DFT results

DFT (PBEsol) predicts that CrCo3Te4 (P-43m) has a density of 7.286 g/cm³, a mean distance to the nearest neighbour of 2.450 Å, a lattice constant a of 5.523 Å and a mean distance from the Co site to its 4 nearest neighbours of 2.440 Å.

PET-OMat-S (machine-learned potential) predicts that FeIrNbNi (Pmmm) ((001) in-plane biaxial strain of -3%) has a volume of 13 Å³/atom.

MACE-MPA-0 (machine-learned potential) predicts that Sr2ZrBiO6 (P21/c) has a shear modulus (Hill average) of 61.87 GPa, a Young's modulus (Hill average) of 159.0 GPa, a Poisson's ratio (Hill average) of 0.285, a longitudinal speed of sound in a polycrystal of 5.743 km/s, a transverse speed of sound in a polycrystal of 3.148 km/s and an elastic Debye temperature of 421.8 K.

MACE-MPA-0 (machine-learned potential) gives AlIn3P2Sb2 (P-4m2) a formation energy of -0.2 eV/atom.

r²SCAN+D3(BJ) gives W4S7Te (P3m1) a bulk modulus of 60 GPa.

rVV10 gives 1T-tantalum disulfide (P-3m1) a formation energy of -1.1 eV/atom. Experiment gives TaS2 (phase not stated) a formation enthalpy of -354 kJ/mol (298.15 K).

rVV10 predicts that C16H10HgN4S4 (C2) (-2.4% (001) biaxial strain, out-of-plane dimension fixed) (remark: doubtful) has a hole mass (harmonic mean over directions) of 6.935 m_e.

DFT (r2SCAN) predicts that GeMn3Sn2 (P6/mmm) (nonmagnetic calculation) has a volume of 16 Å³/atom.

PET-OMat-S (machine-learned potential) predicts that NiAg3 (P4/nmm) has a volume of 16 Å³/atom.

DFT (r2SCAN) predicts that Ga5In2P7 (R3m) (ε_[0001] = +3%, uniaxial) has a mean transverse strain of -0.540 %.

r²SCAN+D3(BJ) predicts that C4H4O2 (P-1) (at 2 GPa) has a calculated smallest direct gap of 4.132 eV.

DFT (r2SCAN) predicts that Au4Ca5Mg (P4/mmm) (ε_[001] = +1.2%, uniaxial) has a volume of 25 Å³/atom.

GFN1-xTB (tight binding) predicts that Al2Ga2NP3 (P3m1) has a volume of 20 Å³/atom.

PET-OMAD-S (machine-learned potential) predicts that AgInS2 (silver indium sulfide) (Ama2) has a volume of 24 Å³/atom. Experimentally, AgInS2 (R-3m) has a volume of 19.76 Å³/atom (diffraction).

MACE-MPA-0 (machine-learned potential) predicts that AlGaS4Zn (I-4) has a formation energy of -0.9 eV/atom.

PBEsol+DMFT gives Ba2Nb5O9 (P4/mmm) ((100) in-plane biaxial strain of +1.5%) a largest lasting moment of a d shell in the paramagnet of 0.151 μB, a largest instantaneous moment of a d shell of 1.556 μB and a mass enhancement of the quasiparticles of 1.159.